DFT results

Within DFT (LDA), YScSe2 [P4/mmm, #123] is found to have an atomic volume of 20.9 Å³ per atom.
Within DFT (r2SCAN), NiAl4Si [P4/mmm, #123] (at the lattice parameters of PtAl4Si) (remark: doubtful; without LO-TO splitting) is found to have a highest-frequency Γ mode without LO–TO splitting of 353 1/cm.
Ti3N [P6_322, #182] was studied in TM, where its formation energy equals -1.03 eV atom⁻¹.
Within DFT (PBEsol), CrB-type yttrium monosilicide [Cmcm, #63] is found to have a density of states within about 0.2 eV of the Fermi energy of 0.533 states/eV per atom and an average Fermi velocity of 4.211 10⁵ m/s.
Within SevenNet-l3i5 (machine-learned potential), Mg5ZnSe [P4/mmm] is found to have a formation energy of -0.24 eV atom⁻¹.
Within PBEsol+SOC, Hf2VS2Se4 [P3m1] is found to have a magnetic moment per atom of 0.12 μB/atom.
BaSrMg4 [F-43m, #216] was studied in hybrid DFT (HSE06), where its density of states within about 0.2 eV of the Fermi energy equals 0.847 states/eV per atom.
Within BLYP, PbAg2Se2 [P-3m1, #164] is found to have an atomic volume of 27.3 Å³ per atom.
Within vdW-DF3-opt2, MgCdPd3Si [R3m, #160] (ε_[1-100] = +1.6%, uniaxial) is found to have a density of states within about 0.2 eV of the Fermi energy of 0.224 states/eV per atom, an energy relative to the unstrained structure of 1.754 meV atom⁻¹ and a σ (uniaxial, tension positive) of 2.240 GPa.
Within DFT (r2SCAN), Al2B4AsP5 [Cm, #8] is found to have an atomic volume of 14.8 Å³ per atom.
Within DFT (r2SCAN), BeMgZn2Te4 [P-42m] is found to have an atomic volume of 28.3 Å³ per atom.
AuNCO [Cmcm, #63] was studied in r²SCAN+D3(BJ), where its calculated minimum vertical band gap equals 1.730 eV.
K2InBr5 [C2, #5] was studied in DFT (LDA), where its effective mass of electrons equals 0.51 m0.
thortveitite (scandium pyrosilicate) ((001) plane strained biaxially by -2.4%) was studied in DD-r²SCANH, where its calculated minimum vertical band gap equals 8.318 eV.
Within DFT (PBEsol), Co2PtPdSi2 [P4mm] (+2.25% uniaxial strain along [110], other dimensions held) (remark: without LO-TO splitting) is found to have a highest-frequency Γ mode without LO–TO splitting of 422 1/cm.
Within r²SCAN+D3(BJ), MgZnO2 [P-6m2, #187] (under 1.5 GPa pressure) is found to have a calculated bandgap energy of 1.82 eV. Experimentally, MgZnO2 (alloy, P63mc) has a band gap of 4.5 eV (film).
ZnSnPAs [R3m, #160] was studied in hybrid DFT (HSE06), where its calculated bandgap energy equals 0.55 eV.
Na4CdN2 [R-3m, #166] was studied in PET-OMAD-S (machine-learned potential), where its atomic volume equals 17.3 Å³ per atom.
Within DFT (r2SCAN), InGa2Sb2As [Imm2, #44] is found to have a formation energy of -0.29 eV atom⁻¹.
RbCdBiI6 [P312, #149] (under 6 GPa pressure) was studied in DFT (r2SCAN) (remark: without LO-TO splitting), where its highest-frequency Γ mode without LO–TO splitting equals 159 1/cm.
InAl5 [Pmmm, #47] was studied in DFT (PBEsol), where its bulk modulus B equals 65 GPa.
Within rev-vdW-DF2, SnCdSe2 [P6_3mc, #186] is found to have a formation energy of -0.33 eV atom⁻¹.
In2Ge2Ga2TeSe5 [Amm2, #38] was studied in PET-MAD-S 1.6 (machine-learned potential), where its formation energy equals -0.33 eV atom⁻¹.
Ti3Ta2NbCu3Ru3 [Cmm2, #35] was studied in DFT (r2SCAN), where its atomic volume equals 14.8 Å³ per atom.
AuPSe2 [Pm, #6] was studied in r²SCAN+D3(BJ), where its atomic volume equals 24.6 Å³ per atom.
Mg2SSe [P-4m2, #115] was studied in WC (remark: doubtful: it includes the strain energy of another functional's geometry), where its energy relative to the R-3m phase equals 60.52 meV atom⁻¹.
PbTiF6 [Fm-3m, #225] was studied in DFT (PBEsol), where its orientationally averaged effective hole mass (harmonic average) equals 0.667 m0, its arithmetic mean of the Voigt and Reuss shear moduli equals 17.95 GPa, its polycrystalline Young's modulus (Hill) equals 48.56 GPa, its C11 equals 135.5 GPa and its C12 equals 14.57 GPa.
Within DFT (PBEsol), molybdenum monocarbide [Cmcm, #63] (under 12 GPa pressure) is found to have an atomic volume of 10.2 Å³ per atom.
Ba2AuAs [R-3m, #166] was studied in DFT (PBEsol), where its formation energy equals -0.86 eV atom⁻¹.
CaY2GeO6 [R-3, #148] was studied in hybrid DFT (HSE06), where its calculated bandgap energy equals 6.11 eV.
Within DFT (r2SCAN), InGa2N3 [Imm2, #44] (under 2.5 GPa pressure) is found to have an atomic volume of 12.5 Å³ per atom.
Within PET-OMAD-S (machine-learned potential), TiSiC2 [P-4m2] (+1.6% uniaxial strain along [100]) is found to have an atomic volume of 11.7 Å³ per atom.